DFT results

crystal; symmetry; system; functional; remark; result; expt.
Zn₂HgP₆F₆; C2/m, No. 12; -; rVV10; doubtful; hole mass (harmonic mean over directions) 1.594 m_e; -
tellurium hexafluoride (TeF₆); Im3̄m, No. 229; at 6 GPa; rev-vdW-DF2; doubtful; hole mass (harmonic mean over directions) 4.466 m_e; -
ordered Ge₀.₂₅Sn₀.₇₅O₂; P2/m, No. 10; -; DFT-PBEsol; -; hole mass (harmonic mean over directions) 1.438 m_e; -
potassium ytterbium diselenide (KYbSe₂); P6₃/mmc, No. 194; -; DFT-r2SCAN; 4f levels left out; hole mass (harmonic mean over directions) 0.514 m_e; -
RbAlS₂; P4₂/m, No. 84; -; DFT-r2SCAN; -; "hole mass (harmonic mean over directions) 1.623 m_e; median energy of the optical transitions 7.900 eV; energy relative to the Immm structure 20.62 meV/atom"; -
copper metavanadate (CuV₂O₆); P1̄, No. 2; -; HISS; doubtful; hole mass (harmonic mean over directions) 2.750 m_e; -
Pb₃In₄O₉; R32, No. 155; -; EV93; -; hole mass (harmonic mean over directions) 1.768 m_e; -
C₇H₈N₄Te; P2₁, No. 4; -3% biaxial strain in the (010) plane, other dimensions held; LAK; doubtful; hole mass (harmonic mean over directions) 6.469 m_e; -
CsCl-type cesium bromide; Pm3̄m, No. 221; -; DFT-r2SCAN; doubtful; hole mass (harmonic mean over directions) 1.335 m_e; -
zinc diphosphide (ZnP₂); Pna2₁, No. 33; -; LAK; doubtful; hole mass (harmonic mean over directions) 0.632 m_e; ZnP2 (P21/c): hole mass 4.27 m_e (along a, exciton reflectivity and transmission spectra)
SrCa₃SiGe; Cm, No. 8; -; DFT-r2SCAN; -; "hole mass (harmonic mean over directions) 0.471 m_e; energy relative to the Pm order -0.001 meV/atom"; -
HfGeSi2O8; Pm; -; LAK; -; hole mass (harmonic mean over directions) 1.629 m_e; -